Simulation summary

With PBE+D4, we obtain for zinc-blende CuCl a volume of 19.4 Å³/atom. Experiment gives it a volume of 19.90 Å³/atom (diffraction).
Calculations on indium gallium aluminum nitride (In3Ga2AlN6) in P3m1 (+1% uniaxial strain along [0001]) with DFT-PBEsol yield an energy relative to the unstrained cell of 1.139 meV/atom and a uniaxial stress, positive in tension of 2.843 GPa.
With GFN1-xTB (tight binding), we obtain for Si3Ge5 in P-43m (-0.5% biaxial strain in the (001) plane) a theoretical band gap of 0.23 eV.
With DFT-PBEsol, we obtain for AlInGa4P4As2 in Cm (-1% biaxial strain in the (100) plane) (remark: doubtful) an electron effective mass of 0.28 m_e.
Calculations on MgCd3O4 in Amm2 with revTPSS (remark: doubtful: it includes the strain energy of another functional's geometry) yield a formation energy of -1.32 eV/atom.
With GW (G0W0 from PBE), we obtain for zinc-blende AlP in F-43m (+0.75% shear strain between [110] and [001]) a theoretical smallest direct gap of 4.056 eV. Experimentally, unstrained AlP (cubic, F-43m) has a smallest direct gap of 3.6 eV (4.2 K, at Γ point).
With DFT (r2SCAN), we obtain for GeTi3O8 in P312 (-4.5% uniaxial strain along [0001], other dimensions held) an energy relative to the unstrained cell of 12.34 meV/atom and a uniaxial stress, positive in tension of -3.925 GPa.
Calculations on TaNb2N3 in Amm2 with DFT-PBEsol yield a longest distance from N to its first shell of neighbours of 2.232 Å.
With MACE-MPA-0 (machine-learned potential), we obtain for zirconium niobium carbide (ZrNb5C6) in C2/m a lowest optical phonon at the zone centre (negative if imaginary) of 135.6 cm⁻¹.
Calculations on vanadium niobium nitride (VNbN2) in P63/mmc with DFT-PBE yield a lowest optical phonon at the zone centre (negative if imaginary) of 137.8 cm⁻¹.
Calculations on HfReS2Se2 in P3m1 with PBE+D3(BJ) yield a density of 7.877 g/cm³, a mean distance to the nearest neighbour of 2.511 Å, a lattice constant a of 3.438 Å, a lattice constant c of 24.17 Å and a mean distance from the Hf site to its 6 nearest neighbours of 2.589 Å.
Calculations on Ti3Nb3Al2C4 in P3m1 with DFT-PBEsol yield a volume of 12.7 Å³/atom.
With PBE+U, we obtain for RbPbFeF5 in Imma a lattice constant a of 6.398 Å, a lattice constant b of 7.872 Å and a lattice constant c of 12.62 Å.
Calculations on MoPtTe4 in P2/m with SevenNet-l3i5 (machine-learned potential) (remark: doubtful: it includes the strain energy of another functional's geometry) yield a formation energy of -0.25 eV/atom.
Calculations on L12 Cu3Zn with DFT-PBEsol yield a lowest optical phonon at the zone centre (negative if imaginary) of 167.1 cm⁻¹.
Calculations on NbW2C3 in P63/mmc with DFT-PBEsol yield a formation energy of -0.07 eV/atom.
Calculations on ZnMnSeTe in R-3m with PET-OMat-S (machine-learned potential) yield a volume of 21.8 Å³/atom.
Calculations on quartz (SiO2) in P3221 (-1% biaxial strain in the (0001) plane) with non-SCC DFTB (tight binding) yield a lowest optical phonon at the zone centre (negative if imaginary) of 115.9 cm⁻¹.
Calculations on Al4Se3S in P3m1 with r2SCAN+D3(BJ) yield a theoretical smallest direct gap of 2.714 eV.
Calculations on aluminum niobium oxide (AlNbO4) in Imm2 (+3% biaxial strain in the (001) plane) with DFT-PBE yield a lattice constant a of 3.935 Å, a lattice constant b of 6.211 Å, a lattice constant c of 8.443 Å, a density of 2.959 g/cm³, a mean distance to the nearest neighbour of 1.841 Å and a shortest distance from Al to its first shell of neighbours of 1.794 Å.
With DFT-PBE, we obtain for lithium gold antimonide (LiAuSb) in F-43m a theoretical band gap of 0.00 eV.
With HSE06@PBE, we obtain for indium gallium aluminum sulfide (InGaAl2S6) in R3 a theoretical smallest direct gap of 2.710 eV.
Calculations on Ga4N3As in Pmm2 with SevenNet-l3i5 (machine-learned potential) yield a volume of 14.0 Å³/atom.
Calculations on Mo4STe7 in Cm with DFT (r2SCAN) yield a theoretical smallest direct gap of 0.873 eV.